DFT results

fluorite-type PtAl2 (space group Fm-3m) was studied in PBEsol, where its E$_{form}$ equals -0.87 eV per atom. Measurements on PtAl2 (Fm-3m) find a formation enthalpy of -0.8706 eV/atom (quoted from the de Boer and Pretorius compilations).

intermetallic Co$_{10}$CuPd (space group #187) (1 + 1 superlattice) was studied in PBEsol, where its E$_{form}$ equals 0.06 eV per atom.

Within PET-OMat-S (machine-learned potential), Hf$_{4}$Ga$_{2}$BC (space group #160) (2 + 2 superlattice) is found to have an E$_{form}$ of -0.60 eV per atom.

intermetallic NiIn$_{2}$ (space group #140) was studied in LAK (remark: doubtful: it includes the strain energy of another functional's geometry), where its E$_{form}$ equals -0.06 eV per atom.